Simulation summary

Formula  Symmetry  Method  Result  experimental value
zinc-blende SiC  -  Vashishta (force field)  average volume per atom 10 Å^3/atom  volume 10.35 Å³/atom (diffraction)
K4ZnAs2  R-3m  HSE06@PBE  calculated bandgap 1.4 eV  -
antifluorite K2Se  Fm-3m  PBEsol  conduction-band effective mass 0.32 m_0  -
WTiC2  P-6m2  r²SCAN  ΔE_f -0.3 eV/atom  -